First-principles data

Ge2O [P-3m1, trigonal]; HSE06; density of states N(E) averaged over approximately EF ± 0.2 eV 0.302 states/eV per atom; ⟨vF⟩ 11.30 10⁵ m/s
CaMg2CdO4 [Cmmm, orthorhombic]; PBEsol; calculated Eg 2.18 eV
ilmenite LiNbO3, biaxially strained by +1% in the (11-20) plane; CHGNet 0.3.0 (machine-learned potential); mean atomic volume 11.8 Å³ per atom; vs experiment: unstrained LiNbO3 (R-3): volume = 11.26 Å³/atom (diffraction)
CsVCl6 [F-43m, cubic]; PBEsol (remark: without LO-TO splitting); highest-frequency Γ mode without LO–TO splitting 339 1/cm
BaAl [Pm-3m, cubic]; HSE03; calculated Eg 0.00 eV
Ta5V [P-3m1, trigonal]; SevenNet-0 (machine-learned potential); lowest zone-centre optic mode frequency (negative when imaginary) 62.24 1/cm
Zn2SiGeSe6 [R3, rhombohedral], +1.5% [0001] uniaxial strain; r²SCAN+D3(BJ); mean atomic volume 22.1 Å³ per atom
Si3Ge2Sn [I-4m2, tetragonal], +2.4% [001] uniaxial strain; GFN1-xTB (tight binding); energy relative to the unstrained structure 3.088 meV atom⁻¹; uniaxial stress (+ tensile, − compressive) 1.744 GPa
BaLiBSe3 [C2/m, monoclinic], at 6 GPa; MACE-MPA-0 (machine-learned potential); lowest zone-centre optic mode frequency (negative when imaginary) 27.84 1/cm
Ru3InSi2 [P4/mmm, tetragonal]; r²SCAN-L; density of states N(E) averaged over approximately EF ± 0.2 eV 0.484 states/eV per atom
PtGe [P4/nmm]; r2SCAN; ρ 13.85 g/cm³; average nearest-neighbour interatomic distance 2.519 Å; unit cell dimension a 3.567 Å; c 5.046 Å; average Pt-site bond length (10 nearest neighbors) 2.790 Å
FeAu7 [Fm-3m]; BEEF-vdW (remark: not the ground state); lowest zone-centre optic mode frequency (negative when imaginary) 34.33 1/cm
In2AlGaSe4 [Cm]; PBEsol; me* 0.24 mₑ
Be2PbSiP4 [I-4, tetragonal], at the lattice parameters of Be2GeSiP4; LDA; calculated Eg 0.00 eV
MoN [P63/mmc], +1.2% biaxial strain in the (10-10) plane; HSE06; calculated Eg 0.00 eV; vs experiment: unstrained MoN (P63mc): band gap = 0 eV (a metal, no gap)
Mg2STe [P3m1]; GAM; mean atomic volume 28.7 Å³ per atom